Calculated properties

DFT-PBEsol predicts that Ga2La (space group I41/amd, tetragonal) has a density of electronic states g(E) within roughly 0.2 eV on either side of the Fermi level of 0.786 states/eV per atom, an orientationally averaged unscreened plasma frequency of 3.773 eV, an ωp (basal plane) of 3.854 eV, an ωp ∥ c of 3.605 eV, an orientationally averaged ρλ figure of merit of 15.64 10⁻¹⁶ Ω m² and a ρλ figure of merit for basal-plane transport of 15.24 10⁻¹⁶ Ω m². DFT-HSE06 predicts that Zn4SSeTe2 (space group Cm, monoclinic) (uniaxial strain ∥ [010]: +3%) has a lowest optical-branch frequency at the BZ center (negative for an imaginary mode) of 52.01 cm⁻¹. DFT-r2SCAN predicts that AlIn5Sb6 (space group Pmm2, orthorhombic) has a lowest optical-branch frequency at the BZ center (negative for an imaginary mode) of 34.07 cm⁻¹, an isotropic average of the lattice thermal conductivity tensor at 300 K of 10.68 W/mK and a κl,avg (300 K, no isotope scattering) of 10.73 W/mK. HSE03 gives YB2 (space group I4/mmm, tetragonal) (at the lattice parameters of YC2) a calculated electronic band gap of 0.0 eV. Experiment gives unstrained YB2 (phase not stated) a band gap of 0 eV (metallic, no gap). rev-vdW-DF2 gives Sb2S2Se (space group R3m, rhombohedral) a formation energy per atom of -0.3 eV per atom. EAM (force field) predicts that NiTa3 (space group Pm-3n, cubic) (at the lattice parameters of Ta3Pd) has a lowest optical-branch frequency at the BZ center (negative for an imaginary mode) of 57.50 cm⁻¹. mBEEF gives SnHgPb2Se4 (space group P2/m, monoclinic) a cell volume per atom of 27 Å³ per atom. DFT-PBEsol predicts that HgCd3S3Se (space group R3m, rhombohedral) has a ΘD (elastic) of 192.8 K. DFT-r2SCAN predicts that Mg2Y3In (space group P-3m1) has a density of electronic states g(E) within roughly 0.4 eV on either side of the Fermi level of 0.771 states/eV per atom. DFT-r2SCAN gives PtRb2 (space group Fm-3m, cubic) a lowest optical-branch frequency at the BZ center (negative for an imaginary mode) of 68.92 cm⁻¹, an isotropic average of the lattice thermal conductivity tensor at 300 K of 1.467 W/mK and a κl,avg (300 K, no isotope scattering) of 1.471 W/mK. MACE-MPA-0 (machine-learned potential) predicts that Tl2Li2STe3 (space group C2, monoclinic) (biaxial ε∥ = +1%, (001) plane) has a lowest optical-branch frequency at the BZ center (negative for an imaginary mode) of 34.34 cm⁻¹. MEAM (force field) predicts that Cr3Si-type PtTi3 (remark: without LO-TO splitting) has a highest-frequency Γ mode without LO–TO splitting of 372 cm⁻¹. SevenNet-0 (machine-learned potential) predicts that AlLaNi2As2 (space group P-3m1) (remark: doubtful: the cell is unstable against strain in DFT) has a VRH shear modulus G of 19.49 GPa, a Young's modulus (Voigt–Reuss–Hill average) of 54.87 GPa, a C11 of 151.5 GPa, a C12 of 78.82 GPa, a C13 of 74.38 GPa and a C33 of 132.0 GPa. BEEF-vdW gives ordered In0.25Al0.75 (space group C2/m, monoclinic) a cell volume per atom of 19 Å³ per atom. r2SCANh+SOC predicts that Zn3HgS3Te (space group R3m, rhombohedral) (uniaxial strain ∥ [1-100]: +0.8%) (remark: doubtful: the k-points may have missed a band edge, or a crossing of bands) has a calculated electronic band gap of 0.1 eV. optB88-vdW predicts that Y3Zn2Ga (space group P4/mmm) (remark: doubtful: it includes the strain energy of another functional's geometry) has a formation energy per atom of -0.5 eV per atom. DFT-PBEsol gives Ga2Ag4ZrSc (space group P-6m2, hexagonal) a calculated electronic band gap of 0.0 eV. DFT-PBEsol gives SrAg2Al (space group R3m) (remark: without LO-TO splitting) a highest-frequency Γ mode without LO–TO splitting of 255 cm⁻¹. DFT-PBEsol predicts that ZnCd2BeSe4 (space group R3m, rhombohedral) has a bulk modulus K of 58 GPa. WC predicts that ordered In0.5Ga0.5N (space group P3m1, trigonal) (uniaxial strain ∥ [0001]: -3%) has a calculated min. direct gap of 0.465 eV. Measurements on In0.5Ga0.5N (alloy, wurtzite, P63mc) find a band gap of 1.75 eV (film, 295 K, optical absorption). DFT (LDA) gives Mg4Cd2SOTe4 (space group C2, monoclinic) a calculated electronic band gap of 0.8 eV. DFT-r2SCAN predicts that hexagonal β-CuCNS (shear strain of +1.8% between the [0001] and [1-100] directions) has a static dielectric constant κ of 5. DFT-PBEsol predicts that LuK3Br6 (space group C2/m, monoclinic) has an electron effective mass of 0.37 m0. vdW-DF2 gives Al2GaSc3N6 (space group P-3m1, trigonal) a formation energy per atom of -1.3 eV per atom.